Formula  Space group  Case  Functional  Remark  Result  measured
Al2B4N3P3  Amm2  -  HSEsol  -  computed band gap 1.26 eV  -
Se  R-3  -  r2SCAN+D3(BJ)  -  volume 27.3 Å³/atom  volume 27.51 Å³/atom (diffraction)
CdI2-type SnSe2  -  -  GW (G0W0@PBE)  -  computed band gap 0.78 eV  band gap 1.02 eV
InSc3O6  Cm  under biaxial strain of +1.2% in the (010) plane  DFT (PBE)  -  hole mass (harmonic mean over directions) 2.957 m_e; energy relative to the unstrained cell 2.941 meV/atom; mean in-plane stress, positive in tension 3.385 GPa  -
MnFePdNi5  P4/mmm  under biaxial strain of +1.6% in the (100) plane  MACE-MPA-0 (machine-learned potential)  -  energy relative to the unstrained cell 4.642 meV/atom; mean in-plane stress, positive in tension 3.748 GPa  -
CuGeO2  -  atomically thin sheet  DFT-LDA  doubtful  work function 5.20 eV  -
PbMnI4  R-3m  on the lattice of PbCdI4  PBE+D3(BJ)  -  bulk modulus 12 GPa  -
Mg3NH3  Pm-3m  -  DFT (PBEsol)  -  static permittivity 12.2  -
Ag3Cl2Br  P-6m2  -  DFT (PBEsol)  -  mean electron mass 0.22 m_e  -
Al2B4N5P  P3m1  -  rev-vdW-DF2  -  volume 9.4 Å³/atom  -
CdSnI4  C2/m  -  rev-vdW-DF2  -  volume 38.5 Å³/atom  -
Ti2HfMoC4  P2/m  +1.2% [001] uniaxial strain  DFT (PBE)  -  lattice constant a 5.389 Å; lattice constant b 3.115 Å; lattice constant c 5.481 Å; density 8.005 g/cm³; mean distance to the nearest neighbour 2.193 Å; shortest distance from Mo to its first shell of neighbours 2.209 Å  -
Li5In4  P-3m1  +2.4% uniaxial strain along [11-20]  r2SCAN meta-GGA  -  lattice constant a 4.749 Å; lattice constant c 8.834 Å; density 4.684 g/cm³; longest distance from In to its first shell of neighbours 3.539 Å; mean transverse strain -0.410 %  -
Pb2SnSe2Te  I4mm  -0.75% [100] uniaxial strain  DFT (PBEsol)  -  lattice constant c 18.53 Å; density 7.690 g/cm³; mean distance to the nearest neighbour 2.999 Å; shortest distance from Se to its first shell of neighbours 2.952 Å; longest distance from Se to its first shell of neighbours 3.176 Å; mean transverse strain 0.246 %  -
PbReSe4  P3m1  at 1.5 GPa  rev-vdW-DF2  -  lattice constant a 3.682 Å; lattice constant c 11.68 Å; density 8.588 g/cm³; mean distance to the nearest neighbour 2.686 Å; mean distance from the Pb site to its 6 nearest neighbours 2.814 Å  -
CoTiF6  Fm-3m  -  DFT-LDA  not the ground state  density of states within about 0.2 eV of the Fermi level 0.794 states/eV per atom; spin polarisation near the Fermi level -100 %; largest spin moment on one atom 2.780 μB  -
rocksalt ZrN  Fm-3m  -  DFT (PBEsol)  -  elastic constant C44 124.8 GPa  C44 138 GPa (295 K, neutron scattering)
ScCoTeSe  P3m1  -  DFT (PBE)  -  computed band gap 0.00 eV  -
Sr2RuHfO6  I4/m  -  MACE-MPA-0 (machine-learned potential)  -  volume 13.3 Å³/atom  -
ordered W0.5Mo0.5O3  -  atomically thin sheet  HSE06 hybrid DFT  doubtful  electron affinity 8.34 eV  -
Dy3AlN  Pm-3m  -  DFT (PBEsol)  -  computed band gap 0.00 eV  -
SiC  P-6m2  starting prototype: WC  PET-OMat-S (machine-learned potential)  doubtful: it includes the strain energy of another functional's geometry  energy relative to the P-6m2 structure 823.3 meV/atom  -
ordered SnSe0.5S0.5  -  atomically thin sheet, using the Ge2SeS cell parameters  HSEsol  -  computed smallest direct gap 1.845 eV  -
Co4HfNbSi4  Cmmm  -  DFT-LDA  -  volume 12.5 Å³/atom  -
InAlP2  P-4m2  +0.5% uniaxial strain along [110]  DFT (PBE)  without LO-TO splitting  top optical phonon 400 cm-1  -
Li2AuP  P6_3/mmc  under biaxial strain of -1.2% in the (0001) plane  DFT (PBEsol)  -  strain normal to the (0001) plane 0.443 %  -
ordered Mg2Ge0.5Si0.5O4  P3m1  -1.6% [0001] uniaxial strain  DFT (PBEsol)  -  hole mass (harmonic mean over directions) 3.348 m_e; energy relative to the unstrained cell 2.692 meV/atom; uniaxial stress, positive in tension -4.789 GPa  -
Sb3Al3PAs5  P3m1  -  PBE+D3  -  computed band gap 0.00 eV  -
tetragonal NbRu  -  +0.5% [110] uniaxial strain  DFT (PBEsol)  -  volume 15.5 Å³/atom  unstrained NbRu (P4/mmm): volume 15.21 Å³/atom (diffraction)
HgBa2CuO4  P4/mmm  under biaxial strain of +3% in the (001) plane  BLYP  -  density of states within about 0.2 eV of the Fermi level 0.108 states/eV per atom; energy relative to the unstrained cell 15.54 meV/atom; mean in-plane stress, positive in tension 4.004 GPa  -
Ga5AlSb6  P3m1  at 4.5 GPa  r2SCAN meta-GGA  -  lattice constant a 4.246 Å; lattice constant c 20.74 Å; density 5.671 g/cm³; mean distance to the nearest neighbour 2.594 Å; shortest distance from Sb to its first shell of neighbours 2.589 Å; longest distance from Sb to its first shell of neighbours 2.613 Å  -
HfTi2NbSi8  Amm2  +4.5% (001) biaxial strain, out-of-plane dimension fixed  r2SCAN+rVV10  -  density of states within about 0.4 eV of the Fermi level 0.350 states/eV per atom  -